Within rVV10, the niobium telluride Nb2Te (space group P4/nmm) is found to have a lowest optical phonon at the zone centre (negative if imaginary) of 36.66 cm⁻¹. chalcopyrite GaAgS2 was studied in PET-OMAD-S (machine-learned potential), where its mean lattice thermal conductivity at 300 K equals 1.741 W/(m K), its lattice thermal conductivity across the c axis at 300 K equals 1.740 W/(m K), its lattice thermal conductivity along the c axis at 300 K equals 1.741 W/(m K) and its mean lattice thermal conductivity at 300 K with a single isotope of each element equals 1.748 W/(m K). Experimentally, it has a thermal conductivity of 1.4 W/(m K) (chalcopyrite), a thermal conductivity of 1.5 W/(m K) (in the basal plane, 293 K) and a thermal conductivity of 1.4 W/(m K) (along c, 300 K). the magnesium zinc selenide MgZn2Se3 (space group P31m) was studied in DFT (PBEsol), where its static dielectric constant equals 9.2. the potassium gallium yttrium oxide K2GaYO4 (space group P2/m) was studied in HISS+SOC, where its volume equals 13.9 Å³ per atom. rutile-type ZrO2 was studied in rigid-ion Morse (force field), where its volume equals 12.8 Å³ per atom. Experiment gives ZrO2 (P21/c) a volume of 11.88 Å³/atom (diffraction). SnHgNa2SSe3 (space group Cm) was studied in DFT (PBEsol), where its mean distance from the Na site to its 4 nearest neighbours equals 2.807 Å. the lanthanum iron carbide LaFeC (space group P4/nmm) was studied in WC, where its density of states within about 0.4 eV of the Fermi level equals 1.005 states/eV per atom. Within DFT-LDA, the indium selenide In4Se3 (space group R-3m) is found to have a calculated band gap of 0.00 eV. In experiments on In4Se3 (Pnnm), the band gap is 0.65 eV (approximate). intermetallic Cu2Ag (space group P4/nmm) was studied in r2SCAN meta-GGA, where its resistivity times mean free path, ρλ (along c) equals 7.925 10⁻¹⁶ Ω m². Within r2SCAN meta-GGA, intermetallic Zr3CuGa5 (space group P-62m) is found to have a density of 7.421 g/cm³, a mean distance to the nearest neighbour of 2.603 Å, a lattice constant a of 6.758 Å, a lattice constant c of 3.880 Å and a mean distance from the Cu site to its 9 nearest neighbours of 2.599 Å. Within PBEsol+SOC, VMoSSe3 (space group P3m1) is found to have a net magnetic moment of 0.14 μB per atom. BN (space group P-6m2) (ε_[1-100] = -4.5%, uniaxial) was studied in DFT-LDA, where its volume equals 8.4 Å³ per atom. In the lab, unstrained BN (F-43m) shows a volume of 5.91 Å³/atom (diffraction). the barium silver tin sulfide BaAg2SnS4 (space group I222) (ε_[010] = -1.2%, uniaxial) was studied in r2SCAN+D3(BJ), where its calculated band gap equals 0.82 eV. Experiment gives unstrained BaAg2SnS4 (orthorhombic, I222) a band gap of 1.77 eV (single crystal). Within MACE-MPA-0 (machine-learned potential), In2Al3AsBi4 (space group R3m) is found to have a volume of 33.4 Å³ per atom. Within PET-OMAD-S (machine-learned potential), hexagonal close-packed V is found to have a volume of 13.3 Å³ per atom. In experiments on V (Im-3m), the volume is 13.83 Å³/atom (diffraction). intermetallic Ta2W4Mo (space group R-3m) (ε_[0001] = -0.8%, uniaxial) was studied in r2SCAN meta-GGA, where its calculated band gap equals 0.00 eV.